{"formula": "ordered Ta₀.₅Nb₀.₅C", "sg": "Pmm2, #25", "xc": "MACE-MPA-0 (machine-learned potential)", "V/N [Å3/atom]": 12}
{"formula": "monoclinic Ag₂CO₃", "case": "+3% (100) biaxial strain", "xc": "PBEsol", "wavenumber of the lowest-lying optical phonon at the Brillouin zone centre (negative if imaginary) [1/cm]": 22.13}
{"formula": "La₃TiAl₂O₉", "sg": "Cmmm, #65", "xc": "LDA", "computed band-gap energy [eV]": 0.0}
{"formula": "beta-AgI", "sg": "P6₃mc, #186", "xc": "PBEsol", "V/N [Å3/atom]": 34, "measured": "volume = 34.03 Å³/atom (diffraction)"}
{"formula": "ScCu₂InO₄", "sg": "P2/m, #10", "case": "+1% (001) biaxial strain", "xc": "PBE", "computed smallest direct gap [eV]": 1.315}
{"formula": "Sn₂Ge₂Se₅S₃", "case": "sheet, under an in-plane biaxial strain of -2.4%", "xc": "HSE06@PBE", "computed band-gap energy [eV]": 0.8}
{"formula": "Ba2CuSe3", "sg": "P-6", "case": "at 3 GPa", "xc": "PBEsol", "computed band-gap energy [eV]": 0.0}
{"formula": "Ba₂SrO₃", "sg": "P3̄m1, #164", "case": "at 1 GPa", "xc": "PBEsol", "computed smallest direct gap [eV]": 2.227}
{"formula": "Zn2Ta2VO8", "sg": "C2/c", "xc": "PBE+U", "unit-cell parameter a [Å]": 19.53, "cell length b [Å]": 5.959, "c-axis lattice parameter [Å]": 5.314, "lattice parameter β (conventional cell) [deg]": 90.20}
{"formula": "CdMn₂ZnTe₄", "sg": "R3m, #160", "case": "uniaxially strained by +0.8% along [112̄0]", "xc": "PBE", "remark": "doubtful: the gap is so narrow that the bands may be inverted", "effective mass of electrons [m₀]": 0.80}
{"formula": "In₂GaAl₃As₆", "sg": "P3m1, #156", "xc": "PBE", "unit-cell parameter a [Å]": 4.145, "c-axis lattice parameter [Å]": 20.52, "density [g/cm³]": 4.512, "average nearest-neighbour interatomic distance [Å]": 2.513}
{"formula": "Sr₂HfSnO₆", "sg": "I4/m, #87", "xc": "vdW-DF", "computed band-gap energy [eV]": 4.3}
{"formula": "Sb₂Te₃", "sg": "R3̄m, #166", "xc": "optB88-vdW", "V/N [Å3/atom]": 34, "measured": "volume = 31.24 Å³/atom (diffraction)"}
{"formula": "ordered Ge₀.₂Si₀.₈C", "sg": "I4̄m2, #119", "case": "uniaxially strained by -1.2% along [110]", "xc": "r2SCAN+D3(BJ)", "V/N [Å3/atom]": 10}
{"formula": "MgY₄ScRu₂", "sg": "R3̄m, #166", "xc": "PBE", "unit-cell parameter a [Å]": 5.034, "c-axis lattice parameter [Å]": 24.93, "density [g/cm³]": 5.711, "average nearest-neighbour interatomic distance [Å]": 3.062}
{"formula": "β-quartz GeO₂", "xc": "r2SCAN", "effective mass of electrons [m₀]": 0.39}
{"formula": "ordered AlAs₀.₂₅Sb₀.₇₅", "sg": "I4̄2m, #121", "case": "+1.2% (001) biaxial strain", "xc": "PBE0@PBE", "computed band-gap energy [eV]": 2.1}
{"formula": "anti-Ruddlesden–Popper Ca₄As₂O", "case": "uniaxially strained by +1% along [001]", "xc": "PBEsol", "mean transverse strain ε_trans [%]": -0.184}
{"formula": "CuMnO2", "sg": "P-1", "case": "+2.4% biaxial strain in the (100) plane, other dimensions held", "xc": "PBEsol", "average nearest-neighbour interatomic distance [Å]": 1.872, "smallest first-neighbour distance of copper [Å]": 1.855, "maximum first-shell Cu–neighbour separation r_max [Å]": 1.856}
{"formula": "Pd3Bi2Se2", "sg": "C2/m", "case": "+3% biaxial strain in the (010) plane", "xc": "PBEsol", "unit-cell parameter a [Å]": 12.05, "cell length b [Å]": 8.175, "c-axis lattice parameter [Å]": 8.638, "density [g/cm³]": 9.636, "average nearest-neighbour interatomic distance [Å]": 2.567, "smallest first-neighbour distance of bismuth [Å]": 2.805, "measured": "Pd3Bi2Se2 (C2/m): a = 11.748, b = 8.433, c = 8.422 Å (293 K, X-ray powder diffraction, on the paper's own axes)"}
{"formula": "Pd₃Cu₃Ge₂", "sg": "R3̄m, #166", "case": "at 4 GPa", "xc": "PBE", "electronic DOS in a window of about ±0.2 eV centered on the Fermi energy [states/eV per atom]": 0.368}
{"formula": "KW₂Se₄", "sg": "Fd3̄m, #227", "case": "at 3 GPa", "xc": "PBEsol", "unit-cell parameter a [Å]": 11.12, "density [g/cm³]": 6.991, "average nearest-neighbour interatomic distance [Å]": 2.598, "average nearest-neighbor distance at the 3-coordinate Se site [Å]": 2.560}
{"formula": "HfTiO4", "sg": "I-4m2", "case": "+2.4% biaxial strain in the (001) plane", "xc": "PBEsol", "wavenumber of the lowest-lying optical phonon at the Brillouin zone centre (negative if imaginary) [1/cm]": -199.5, "mean clamped-ion dielectric constant": 5.480, "directionally averaged long-wavelength refractive index": 2.341, "birefringence n_∥ − n_⊥ relative to the optic axis": -0.136, "measured": "HfTiO4 (orthorhombic, Pbcn): refractive index = 2.2 (film, at 550 nm, annealed, XPS Hf:Ti 0.38:0.62)"}
{"formula": "BaCaTiO₄", "sg": "I4mm, #107", "xc": "PBEsol", "unit-cell parameter a [Å]": 3.908, "c-axis lattice parameter [Å]": 12.69, "density [g/cm³]": 4.958, "average nearest-neighbour interatomic distance [Å]": 2.119, "smallest first-neighbour distance of barium [Å]": 2.501, "maximum first-shell Ba–neighbour separation r_max [Å]": 2.790}